rubidium lutetium sulfide RbLuS2 [R-3m]; DFT (PBEsol) (remark: without LO-TO splitting); highest-frequency Γ mode without LO–TO splitting: 280 cm^-1
ordered Ge0.25Si0.75 [P-4m2], (001) biaxial strain, ε = -2.4%; GFN1-xTB (tight binding); atomic volume: 22.0 A^3/atom
Al2 As1 B1 P2 [P3m1]; rSCAN; electron effective mass: 0.35 m₀
rock-salt sodium chloride; HSE06 hybrid DFT; calculated Eg^dir: 6.459 eV; vs measured: band gap = 8.8 eV (cubic)
gold(I) sulfide [Pn-3m], pressurized to 4 GPa; DFT (PBEsol); mh* (harmonic average over directions): 0.343 m₀
NaNCO [R3m]; GW (G0W0@PBE); calculated bandgap energy: 7.69 eV
ordered Si0.5Sn0.5 [P-6m2]; r2SCAN meta-GGA; mh* (harmonic average over directions): 0.124 m₀
sodium magnesium germanide NaMgGe [P4/nmm]; DFT (PBEsol); density ρ: 2.844 g cm⁻³; nearest-neighbor distance averaged over all atoms: 2.892 Å; a-axis length: 4.249 Å; cell length c: 7.756 Å; mean bond length between the Mg site and its 8 nearest neighbours: 2.896 Å
B1 yttrium monosulfide; MACE-MPA-0 (machine-learned potential); atomic volume: 21.3 A^3/atom; vs measured: volume = 20.65 Å³/atom (diffraction)
sodium gold telluride NaAuTe [P6_3/mmc]; DFT (PBEsol); bulk modulus: 36 GPa
γ-vanadium dihydride [Fm-3m]; DFT (PBEsol) (remark: without LO-TO splitting); highest-frequency Γ mode without LO–TO splitting: 1384 cm^-1
zinc-blende indium antimonide; DFT (PBE); atomic volume: 36.5 A^3/atom; vs measured: volume = 33.85 Å³/atom (diffraction)
ordered Sc0.5In0.5N [R-3m], (10-10) biaxial strain, ε = -1.2%; r2SCAN meta-GGA; calculated bandgap energy: 2.32 eV
3C-silicon carbide [F-43m], uniaxial strain ∥ [001]: -3%; DFT-LDA; calculated Eg^dir: 4.522 eV; vs measured: unstrained SiC (3C, F-43m): smallest direct gap = 5.8 eV (X5v-X1c critical point transition, assigned with band calculation, reflectivity)
potassium tin phosphide KSnP [P6_3/mmc]; DFT-LDA; mean density of states in a window of roughly ±0.2 eV centred on EF: 0.530 states/eV per atom
cubic perovskite lithium barium fluoride, uniaxial strain ∥ [001]: +2%; DFT (PBEsol); density ρ: 5.349 g cm⁻³; nearest-neighbor distance averaged over all atoms: 2.141 Å; shortest F–X distance (X in the first shell): 1.968 Å; largest F–ligand distance in the first coordination shell: 2.017 Å; mean ε_trans: -0.491 %; vs measured: unstrained LiBaF3 (cubic, Pm-3m): density = 5.237 g/cm³ (293 K, X-ray density)
Al3PSb2 [Imm2]; PET-OMAD-S (machine-learned potential) (remark: without LO-TO splitting); highest-frequency Γ mode without LO–TO splitting: 406 cm^-1
Zr3HfN4 [Cmmm]; DFT (PBE); E_f: -1.77 eV per atom
C2 Si1 Ti1 [P3m1], uniaxial strain ∥ [11-20]: +0.75%; r2SCAN meta-GGA; total energy per atom referenced to zero strain: 0.540 meV per atom; uniaxial stress σ (positive in tension): 2.042 GPa
zinc-blende AlP [F-43m], +0.75% shear strain between [001] and [110]; GFN1-xTB (tight binding); total energy per atom referenced to zero strain: 0.183 meV per atom; σ_shear: 0.362 GPa
intermetallic Ti3Ta3Al2 [R32]; DFT (PBE) (remark: doubtful: it includes the strain energy of another functional's geometry); E_f: -0.16 eV per atom
zinc-blende ZnO, +2.4% biaxial strain in (001), no Poisson relaxation; HSE06@PBE; calculated Eg^dir: 2.290 eV; vs measured: unstrained ZnO (zinc blende, F-43m): band gap = 3.27 eV
rock-salt titanium nitride, pressurized to 6 GPa; r2SCAN meta-GGA; mean density of states in a window of roughly ±0.2 eV centred on EF: 0.398 states/eV per atom; average electron speed at the Fermi level: 7.427 10⁵ m/s; free-carrier plasma energy averaged over all directions: 7.999 eV; direction-averaged ρλ: 5.929 10⁻¹⁶ Ω m²; vs measured: TiN (Fm-3m) at ambient pressure: plasma energy = 7 eV
zinc-blende boron phosphide, (001) biaxial strain, ε = +1.2%; DFT-LDA; calculated bandgap energy: 0.93 eV; vs measured: unstrained BP (adamantine, F-43m): band gap = 2.0 eV (300 K)
hcp Cd [P63/mmc]; WC; atomic volume: 20.5 A^3/atom; vs measured: volume = 21.59 Å³/atom (diffraction)
β-lead fluoride, pressurized to 15 GPa; GW (G0W0@PBEsol); calculated bandgap energy: 6.28 eV; vs measured: PbF2 (cubic, Fm-3m) at ambient pressure: band gap = 5.0 eV
HfScB4 [Pmmm]; PET-OMAD-S (machine-learned potential); G_Hill: 200.2 GPa; Hill Young's modulus EH: 452.6 GPa; highest Gamma-point phonon wavenumber of the calculated cell: 781.9 cm^-1; enthalpy of mixing ΔH_mix from the P6/mmm end members HfB2 and ScB2: -25.91 meV per atom; Poisson's ratio (Hill): 0.130; aggregate compressional wave velocity VP: 7.895 km/s
strontium bismuth oxide SrBi2O6 [P-31m]; DFT (PBEsol); G_Hill: 35.86 GPa; Hill Young's modulus EH: 93.56 GPa; elastic stiffness constant C11: 170.4 GPa; elastic stiffness constant C12: 90.23 GPa; elastic stiffness constant C13: 47.97 GPa
NiAs-type nickel(II) telluride; r2SCAN meta-GGA (remark: doubtful); mean density of states in a window of roughly ±0.2 eV centred on EF: 0.536 states/eV per atom
ordered Sc0.5Al0.5N [R-3m]; DFT (PBEsol); atomic volume: 9.7 A^3/atom
ordered Cd0.5Zn0.5S [P-4m2]; DFT (PBEsol) (remark: without LO-TO splitting); highest-frequency Γ mode without LO–TO splitting: 314 cm^-1
ordered HgTe0.5S0.5 [P-4m2]; PET-OMAD-S (machine-learned potential); atomic volume: 29.8 A^3/atom